DFT results

Li1 S2 Ta1 [P6₃/mmc] was studied in r2SCAN meta-GGA (remark: without LO-TO splitting), where its highest zone-center phonon frequency equals 636 cm-1.
platinum digermanide [Cmce] was studied in MACE-MPA-0 (machine-learned potential), where its lowest optical phonon at the zone centre (negative if imaginary) equals 37.25 cm⁻¹.
Within r2SCAN meta-GGA, tetragonal barium peroxide is found to have a volume of 17 Å³/atom. In experiments on BaO2 (I4/mmm), the volume is 16.52 Å³/atom (diffraction).
Within DFT (PBEsol), Fe3 Mn1 [Pmm2] (+1.6% isotropic strain within the (010) plane) is found to have a density of states within about 0.2 eV of the Fermi level of 1.116 states/eV per atom, a mean Fermi velocity of 3.003 10⁵ m/s, an energy relative to the unstrained cell of 10.86 meV/atom and a mean in-plane stress, positive in tension of 10.34 GPa.
β-tridymite silicon dioxide (-3% isotropic strain within the (112̄0) plane) was studied in PBE+D3(BJ) (remark: doubtful), where its hole mass (harmonic mean over directions) equals 1.424 m_e.
Within DFT (PBEsol), perovskite CdVO₃ is found to have a formation energy of -1.9 eV/atom.
zinc-blende CdTe [F-43m] (+0.75% biaxial strain in the (001) plane) was studied in Stillinger-Weber (force field), where its volume equals 35 Å³/atom. In the lab, unstrained CdTe (F-43m) shows a volume of 34.01 Å³/atom (diffraction).
Co1 Pt1 [Pm3̄m] was studied in DFT (PBEsol), where its density of states within about 0.2 eV of the Fermi level equals 1.711 states/eV per atom, its mean Fermi velocity equals 2.374 10⁵ m/s, its spin polarisation near the Fermi level equals -86.42 % and its largest spin moment on one atom equals 1.986 μB. Measurements on Co1 Pt1 (P4/mmm) find an ordered moment of 1.7 μB (powder, for Co, neutron diffraction).
Within PET-OMAD-S (machine-learned potential), ordered AuCl₀.₅Br₀.₅ [Amm2] is found to have a volume of 21 Å³/atom.
Mg4 O8 Sn1 Ti1 [P2/m] was studied in MACE-MPA-0+D3(BJ) (machine-learned potential), where its bulk modulus equals 149 GPa.
Within DFT (PBE), L10 iron palladium is found to have a density of states within about 0.2 eV of the Fermi level of 0.637 states/eV per atom, a mean Fermi velocity of 4.881 10⁵ m/s, a spin polarisation near the Fermi level of -58.59 % and a largest spin moment on one atom of 2.928 μB. In the lab, FePd (P4/mmm) shows an ordered moment of 3.01 μB (for Fe, extrapolated from room temperature to 0 K, by neutron diffraction).
Co2 Ru2 Ta1 Ti1 [Imm2] (-4.5% isotropic strain within the (010) plane) was studied in rev-vdW-DF2, where its calculated band gap equals 0.0 eV.
Co2 Ni2 Pd1 [R3̄m] was studied in DFT-LDA, where its density of states within about 0.2 eV of the Fermi level equals 1.232 states/eV per atom, its spin polarisation near the Fermi level equals -72.52 % and its largest spin moment on one atom equals 1.798 μB.
Within DFT-LDA, Cd1 Pb1 S2 [P3m1] is found to have a volume of 28 Å³/atom.
Within HSE06 hybrid DFT, Na2 O3 S3 Ta2 [R3] is found to have a calculated smallest direct gap of 2.126 eV.
ordered Sn₀.₆₂₅Si₀.₃₇₅ [P3m1] was studied in DFT (PBEsol), where its volume equals 29 Å³/atom.
Within DFT (PBE), C1 N3 Ti4 [Cmmm] is found to have a lattice constant a of 6.039 Å, a lattice constant b of 8.547 Å, a lattice constant c of 3.017 Å, a density of 5.236 g/cm³, a mean distance to the nearest neighbour of 2.125 Å and a shortest distance from N to its first shell of neighbours of 2.134 Å.
A nanosheet of S4 Sn1 Zr1 was studied in r2SCAN meta-GGA, where its ionization energy equals 6.9 eV.
Al1 Ni2 [P3̄m1] (under uniaxial strain of +3% in the [112̄0] direction) was studied in SevenNet-0 (machine-learned potential), where its energy relative to the unstrained cell equals 2.485 meV/atom and its uniaxial stress, positive in tension equals 2.825 GPa.
Within r2SCAN meta-GGA, L10 CoFe [P4/mmm] (at 7.5 GPa) is found to have a net magnetic moment of 2.4 μB/atom. In the lab, CoFe (Pm-3m) at ambient pressure shows a saturation moment per atom of 2.42 μB (ordered alloy).
Within DFT (PBE), rutile GeO2 [P42/mnm] (started as rutile) is found to have a formation energy of -1.6 eV/atom. In the lab, it shows a formation enthalpy of -580.1 kJ/mol, or -2.004 eV/atom (298.15 K).
Within GW (G₀W₀@PBE), HfZrO4 [P-4m2] is found to have a calculated band gap of 5.9 eV.
Within r2SCAN meta-GGA, RuWO5 [Amm2] (+2.25% biaxial strain in the (010) plane, other dimensions held) is found to have a mean distance to the nearest neighbour of 1.905 Å, a shortest distance from Ru to its first shell of neighbours of 1.912 Å and a longest distance from Ru to its first shell of neighbours of 2.130 Å.
Within r2SCAN meta-GGA, Co1 Nb3 [Pm3̄n] is found to have a density of states within about 0.2 eV of the Fermi level of 0.730 states/eV per atom.